Computed values

- rutile MgF₂: MACE-MPA-0 (machine-learned potential) V/N 11.4 Å3/atom; vs measured: volume = 10.73 Å³/atom (diffraction)
- NbPBr (space group P3m1): PBE+D3(BJ) crystal density 5.641 g/cm³, ⟨d_NN⟩ 2.543 Å, lattice parameter a 3.393 Å, c 6.017 Å, ⟨d⟩ from the P site to its 3 NNs 2.457 Å
- ZrSSe, freestanding sheet: DFT (LDA) (remark: doubtful) electron affinity 5.37 eV
- La₅Sn₃ (space group P6₃/mcm): PET-OMat-S (machine-learned potential) C44 23.39 GPa, Poisson's ratio ν_H in the Hill approximation 0.273, v_L (polycrystal) 3.371 km/s, transverse wave speed c_T in a polycrystalline solid 1.884 km/s, Debye characteristic temperature from elastic data 192.1 K
- Zr₂As₃PS₁₂ (space group Pm), +1.5% [001]/[010] shear strain: DFT-PBE (remark: doubtful) static ε_r 12.5
- RbCuAlN₂ (space group P-4m2): DFT (LDA) formation energy per atom -0.38 eV atom⁻¹
- InCu₃O₂ (space group R-3m), at p = 5 GPa: DFT-PBEsol (remark: without LO-TO splitting) highest phonon wavenumber at q = 0 (without LO–TO splitting) 609 cm⁻¹
- Co₂NiFe (space group I4/mmm): EAM (force field) C44 108.1 GPa, Poisson's ratio ν_H in the Hill approximation 0.344, v_L (polycrystal) 5.240 km/s, transverse wave speed c_T in a polycrystalline solid 2.553 km/s, Debye characteristic temperature from elastic data 381.8 K
- YAl2N3 (space group C2/c): mBJ CBM effective mass 0.51 mₑ
- HfZr₂TaN₄ (space group P3m1): DFT-PBE V/N 11.6 Å3/atom
- Rb₂TaNbO₆ (space group Fm-3m): WC CBM effective mass 0.39 mₑ
- CrTi2TaC4 (space group Cmmm), +2% uniaxial strain along [001], other dimensions held: DFT-PBE ⟨d_NN⟩ 2.149 Å, shortest Cr nearest-neighbour distance 2.127 Å, first-shell Cr bond distance (max.) 2.151 Å